DFT results

At the DFT (PBEsol) level, the (110) surface of MoPt (Pmma) (4.6 Å film) shows a density of states within about 0.2 eV of the Fermi level of 1.036 states/eV per atom.
At the MS1 level, the (10-10) hexagonal Al₆RuSi₂ surface (P-62m) (5.8 Å thick film) (remark: doubtful: it includes the strain energy of another functional's geometry) shows a surface energy of 0.94 J/m2.
At the DFT (PBEsol) level, the (10-10) surface of ReB2-type WB2 (P63/mmc) (10.1 Å film) shows a work function of 4.49 eV.
According to MS-PBEl, a neutral Hf-on-Cr antisite in HfTiCr4 (F-43m) (24-atom cell) has a density of states within about 0.4 eV of the Fermi level of 0.777 states/eV per atom.
According to HISS, a Pt-for-Pd substitution (site 2 of 3) in orthorhombic In₂Cu₃Pd₃ (Pmmm) (on 1 of 12 sublattice sites) has a density of states within about 0.4 eV of the Fermi level of 0.247 states/eV per atom.
According to DFT (r2SCAN), a neutral Sr antisite on the Y site (6-fold site) in rhombohedral Y₄CaSrS₈ (R3m) (28 atoms per supercell) has a net spin moment of the cell of 1 μB and a largest spin moment on one atom of 0.155 μB.
According to DFT (r2SCAN), a (010) film of VRh5 (about 11 Å thick, with Pd for the outermost Rh) has a work function of 4.65 eV.
According to DFT (PBEsol), the neutral Rh vacancy (8-fold site) in tetragonal Zn₄Rh₃Mn (P4/mmm) (32 atoms per supercell) has a density of states within about 0.4 eV of the Fermi level of 0.544 states/eV per atom, a spin polarisation near the Fermi level of -20.74 %, a net spin moment of the cell of 13.94 μB and a largest spin moment on one atom of 3.257 μB.
According to DFT (PBEsol), the neutral Mn vacancy (next to 2 Co, 8 Mn and 2 Pt) in tetragonal PtCoMn₆ (P4/mmm) (32 atoms per supercell) (remark: doubtful: the cells may be in different spin or electronic states, so their differences needn't come from the stated change) has a mean outward shift of the defect site's first shell of neighbours of -0.032 Å and a largest shift of a host atom of 0.099 Å.
According to rev-vdW-DF2, a neutral P antisite on the In site in rhombohedral Al₄InP₄Sb (R3m) (40-atom host supercell, chemical potentials taken from the elemental phases) (remark: doubtful: it includes the strain energy of another functional's geometry) has a formation energy of 1.68 eV.
At the HISS level, the (010) surface of In4GaPSb4 (Cm) (4.5 Å film) shows a calculated smallest direct gap of 2.128 eV.
According to PBEsol+DMFT, the (101) tetragonal Mn₂GeSe₄ surface (I-42m) (15.2 Å thick film) (remark: not the ground state) has a largest lasting moment of a d shell in the paramagnet of 4.813 μB and a largest instantaneous moment of a d shell of 4.833 μB.
According to MS1, tetragonal Ir₄LaB₄ (P4₂/n) has a density of states within about 0.4 eV of the Fermi level of 0.322 states/eV per atom.
According to DFT (r2SCAN), a Hf-for-Y substitution in orthorhombic Ni₃AgY₂Ge₄ (C222) (on 1 of 6 sublattice sites) has a substitution energy of 1.62 eV.
At the hybrid DFT (HSE06) level, cubic NiHfGe (F-43m) shows a calculated band gap of 0.72 eV.
At the EAM (force field) level, monoclinic Ni₂Co₄PtFe₂ (C2/m) shows a shear modulus (Hill average) of 51.46 GPa, a Young's modulus (Hill average) of 140.5 GPa, a highest zone-centre vibration of the computed cell of 298.3 cm⁻¹, an energy of mixing from Fe2PtNi6 and Fe2PtCo6 in the C2/m structure of 1.077 meV/atom, a Poisson's ratio (Hill average) of 0.365 and a longitudinal speed of sound in a polycrystal of 4.758 km/s.
According to DFT (PBEsol), the (010) surface of CaCO3-IIIb (P-1) (12.1 Å film) has an electron affinity of 1.74 eV.
According to DFT (r2SCAN), Hg substituting for Al in AlPS3Se (P1) (1 in 6) has a calculated widest gap near the Fermi level of 2.232 eV and a calculated gap between filled and empty levels of 0.000 eV.
According to DFT (PBEsol), a Zn-for-Ga substitution in monoclinic Ga₂Cu₉Sc (C2/m) (on 1 of 6 sublattice sites) has a substitution energy of 0.18 eV.
According to DFT (r2SCAN), the (11-20) rhombohedral Ga₄Ni₃Sr₃ surface (R3m) (5.1 Å thick film) has a mean distance to the nearest neighbour of 2.561 Å, a distance between the film's outermost nuclei of 4.203 Å and a shortest distance between two atoms of 2.295 Å.
According to HISS, tetragonal Au₄LaBa (I-4m2) has a density of states within about 0.2 eV of the Fermi level of 0.443 states/eV per atom.
According to DFT (r2SCAN), Rb2LaBiS4 (P2/m) has a lattice constant a of 7.336 Å, a lattice constant b of 4.244 Å and a lattice constant c of 8.055 Å.
At the B1WC level, a Co-for-Ta substitution (site 1 of 2) in β-TaBiO₄ (on 1 of 4 sublattice sites) shows a calculated widest gap near the Fermi level of 1.207 eV, a calculated gap between filled and empty levels of 1.207 eV, a net spin moment of the cell of 2 μB and a largest spin moment on one atom of 0.902 μB. Experiment gives undoped TaBiO4 (P-1) a band gap of 3.06 eV (powder, UV-vis diffuse reflectance).
At the hybrid DFT (HSE06) level, tetragonal Pt₂LaMg₂ (I4/mmm) shows a density of states within about 0.4 eV of the Fermi level of 0.385 states/eV per atom.
At the DFT (PBEsol) level, Au substituting for Ge in Mn3Ge (Pm-3m) (1 in 8) shows a density of states within about 0.4 eV of the Fermi level of 1.213 states/eV per atom, a spin polarisation near the Fermi level of 40.59 %, a net spin moment of the cell of 37.96 μB and a largest spin moment on one atom of 1.678 μB.
According to DFT (r2SCAN), monoclinic Ga₂Cd₂ZnLa₂ (Cm) has a bulk modulus of 62 GPa.
According to DFT (r2SCAN), tetragonal NiCuTi₄ (P4/mmm) has a bulk modulus of 142 GPa.
According to optB86b-vdW, Ni substituting for Ru in Ti3Ru (Cmcm) (1 in 8) has a density of states within about 0.4 eV of the Fermi level of 1.068 states/eV per atom.
At the DFT (PBEsol) level, hexagonal Al₃PdSr₃Ge₂ (P-62m) shows a calculated band gap of 0.00 eV.
According to hybrid DFT (HSE06), GdCoC2 (Cc) has a net magnetic moment of 1.75 μB/atom.
At the SOGGA level, Cs2SnHgBr6 (R-3) shows a calculated gap between filled and empty levels of 0.022 eV.
At the DFT (PBEsol) level, monoclinic Ag₅Pt₇ (P2/m) shows a calculated band gap of 0.00 eV.